crystal & symmetry & case & functional & remark & highest-frequency Γ mode without LO–TO splitting [cm^-1] & lab value \\
\hline
Ge4C & C2/m & - & GFN1-xTB (tight binding) & without LO-TO splitting & 511 & - \\
HgZnSTe & P-4m2 & - & Stillinger-Weber (force field) & without LO-TO splitting & 413 & - \\
rock-salt BaO & Fm-3m & - & r2SCAN & without LO-TO splitting & 119 & highest zone-centre phonon 146 cm⁻¹ (infrared TO mode) \\
niobium vanadium carbide (Nb3VC2) & P3m1 & [1-100], [11-20] shear strain component = +3% & PBE & without LO-TO splitting & 654 & - \\